Computed values

[PBEsol+DMFT] NiIn₄ (space group Pm3̄m): largest lasting magnetic moment of any d shell in the paramagnetic regime = 0.050 μB, largest instantaneous d-shell moment m_inst = 0.938 μB, quasiparticle mass renormalization = 1.059
[LDA] MgTl2SiTe4 (space group I-42m): mean atomic volume = 29.0 Å³/atom
[DD-r2SCANH] CuCd₂GaSe₄ (space group I4̄), -3.6% biaxial strain in the (110) plane: computed band gap = 1.22 eV
[r2SCAN] RbSiH₂ (space group C2): mean atomic volume = 24.2 Å³/atom
[rev-vdW-DF2] Sb₂Se₂Te (space group R3̄m), at 3 GPa: mean atomic volume = 27.0 Å³/atom [experimental value: Sb2Se2Te (R3m) at ambient pressure: volume 28.79 Å³/atom (diffraction)]
[PET-MAD-S 1.6 (machine-learned potential)] Mo₃N (space group P6̄m2): enthalpy of formation = -0.18 eV atom⁻¹
[MACE-MPA-0 (machine-learned potential)] MgWCl6 (space group R-3): elastic constant C44 = 21.30 GPa, ν_VRH = 0.156, polycrystalline longitudinal elastic wave velocity vl = 3.470 km s⁻¹, shear sound speed (polycrystalline) = 2.215 km s⁻¹, Debye temperature derived from elastic moduli = 250.5 K
[LDA] KSrSb (space group P6₃/mmc): enthalpy of formation = -0.94 eV atom⁻¹
[GAM] YNi4Si (space group Cmmm), on the lattice of YNi4Al: electronic density of states near the Fermi level (within about 0.2 eV) = 0.686 states/eV per atom
[PET-MAD-S 1.6 (machine-learned potential)] SrLa₂Hg₃ (space group P4/mmm), +1.5% shear strain between [100] and [001]: lowest ω_opt(Γ) (< 0 if imaginary) = 38.29 cm-1
[HSE06] LaPdSiN (space group P4/nmm): B0 = 143 GPa
[MACE-MPA-0 (machine-learned potential)] Au₂SiS₃ (space group Cmc2₁): mean atomic volume = 23.6 Å³/atom